Calculated properties

Within rev-vdW-DF2, silicon carbide (P-6m2, #187) (initial space group P-6m2) is found to have a volume of 13.8 Å³/atom. In the lab, SiC (R3m) shows a volume of 10.35 Å³/atom (diffraction).
Within PET-OMat-S (machine-learned potential), MoWN2 (Pmm2) is found to have a lowest optical-branch frequency at the BZ center (negative for an imaginary mode) of 123.1 cm-1.
MoSSe (P-6m2, #187) (under uniaxial strain of +3% in the [11-20] direction) was studied in HSE06@PBE, where its calculated bandgap equals 1.00 eV. Measurements on MoSSe (P3m1) find an optical gap of 1.68 eV (film, 1 layer, photoluminescence).
Within vdW-DF-cx, ScGaN2 (R-3m) is found to have a calculated bandgap of 0.80 eV.
Within DFT (PBEsol), gadolinium scandate (Pnma, #62) (under uniaxial strain of -0.8% in the [010] direction) is found to have a maximum first-shell bond length around gadolinium of 2.826 Å and an avg. transverse strain εT of 0.215 %.
Within r2SCAN meta-GGA, Zn4S3Te (Cm, #8) ((001) in-plane biaxial strain of -1%) is found to have a maximum first-shell bond length around zinc of 2.571 Å and a perpendicular strain ε⊥ along the (001) normal of 0.886 %.
Within r2SCAN meta-GGA, pyrophanite (TiMnO3) (R-3) (remark: not the ground state) is found to have a largest single-site spin moment (m_max) of 4.457 μ_B. Experimentally, it has an ordered moment of 4.55 μB (trigonal, for Mn, 4.2 K).
Al3As2Sb (P3m1, #156) was studied in DFT (PBEsol), where its calculated density equals 3.907 g/cm3, its unit-cell parameter a equals 4.131 Å and its average of the 4 shortest interatomic distances from the Al site equals 2.533 Å.